At the PET-OMAD-S (machine-learned potential) level, Si5C [Imm2, no. 44] (at 4.5 GPa) shows a volume of 15.6 Å³/atom.
At the DFT-PBEsol level, HfZrO4 [P-4m2] (at 5 GPa) shows a volume of 10.7 Å³/atom.
According to AM05, TiZr2V [F-43m] has a volume of 18.4 Å³/atom.
At the DFT-PBEsol level, Ga5In2Sb7 [R3m, no. 160] shows a volume of 30.3 Å³/atom.
According to DFT (LDA), AlMgTlCl6 [P312, no. 149] has a volume of 25.1 Å³/atom.
At the DFT-PBEsol level, B3N2P [Imm2] (-0.5% biaxial strain in the (100) plane) shows a volume of 7.6 Å³/atom.
At the DFT (r2SCAN) level, rhombohedral perovskite AlLaO3 shows a volume of 10.9 Å³/atom. As measured, it has a volume of 10.85 Å³/atom (diffraction).
According to DFT-PBEsol, ordered In0.5Ga0.25Al0.25P [Cm, no. 8] has a volume of 22.8 Å³/atom.
According to DFT (r2SCAN), Mo5Al [Cmmm] has a volume of 15.4 Å³/atom.
According to r2SCAN+SOC, RuCuZnSn [F-43m] has a volume of 14.8 Å³/atom.
According to AM05, 2H-CuYO2 [P6_3/mmc, no. 194] has a volume of 15.1 Å³/atom.
At the DFT (r2SCAN) level, Ag4NiCo [P4/mmm, no. 123] shows a volume of 15.2 Å³/atom.
According to r2SCAN+SOC, AlTlF4 [P4/mmm, no. 123] has a volume of 14.0 Å³/atom. Measurements on AlTlF4 (P4/mmm) find a volume of 14.23 Å³/atom (diffraction).
According to HSE03, antiperovskite Mn4N [Pm-3m] (at 6 GPa) has a volume of 13.0 Å³/atom. In the lab, Mn4N (Pm-3m) at ambient pressure shows a volume of 11.57 Å³/atom (diffraction).
According to SOGGA11, ordered GeS0.25Se0.5Te0.25 [R3m, no. 160] (remark: doubtful: it relaxed to a cell whose proportions differ from the given one's by over 8%) has a volume of 21.1 Å³/atom.
According to hybrid DFT (HSE06), Ta2Ru3In [P4/mmm] has a volume of 15.8 Å³/atom.
At the AM05 level, NiRh5 [P4/mmm, no. 123] (+2% uniaxial strain along [001]) shows a volume of 13.0 Å³/atom.
At the DFT (r2SCAN) level, AlInZnS4 [I-4, no. 82] (-3% biaxial strain in the (100) plane) shows a volume of 22.0 Å³/atom.
According to r2SCAN+rVV10, ordered GeS0.5SeTe0.5 [P3m1, no. 156] has a volume of 23.3 Å³/atom.
According to MS1, NaGaS2 [I4/mcm] has a volume of 22.2 Å³/atom.
At the DFT-PBEsol level, SnCSi6 [P-42m, no. 111] shows a volume of 18.5 Å³/atom.
According to GFN1-xTB (tight binding), 27R-SiC [R3m] has a volume of 11.3 Å³/atom. In experiments on it, the volume is 10.34 Å³/atom (27-layer polytype, diffraction).
At the DFT (r2SCAN) level, LaLuAg2Cu2Zn6 [Imm2] (+0.8% biaxial strain in the (010) plane) shows a volume of 17.4 Å³/atom.
According to DFT-PBEsol, AuScBaTe3 [Cmcm, no. 63] has a volume of 29.1 Å³/atom.
According to DFT (LDA), 1T-PtS2 (remark: doubtful: it relaxed to a cell whose proportions differ from the given one's by over 8%) has a volume of 16.7 Å³/atom. Experiment gives it a volume of 18.26 Å³/atom (diffraction).
According to HISS, YCuMnGe2 [I-4m2] has a volume of 18.0 Å³/atom.
According to DFT (r2SCAN), ordered Sc0.5Al0.5N [P-3m1, no. 164] has a volume of 9.8 Å³/atom.
According to r2SCAN+SOC, Pd6ZrSb [P4/mmm, no. 123] has a volume of 16.1 Å³/atom.
At the hybrid DFT (HSE06) level, NbCo2Si2 [I4/mmm, no. 139] (+2.4% biaxial strain in the (100) plane) shows a volume of 12.7 Å³/atom.
According to hybrid DFT (HSE06), NiCoNbSi2 [F222, no. 22] (remark: doubtful) has a volume of 12.9 Å³/atom.
According to DFT (r2SCAN), Ni2Co3 [C2/m, no. 12] has a volume of 10.6 Å³/atom.
According to SevenNet-l3i5 (machine-learned potential), Cs3SO4F [P-43m] has a volume of 24.2 Å³/atom.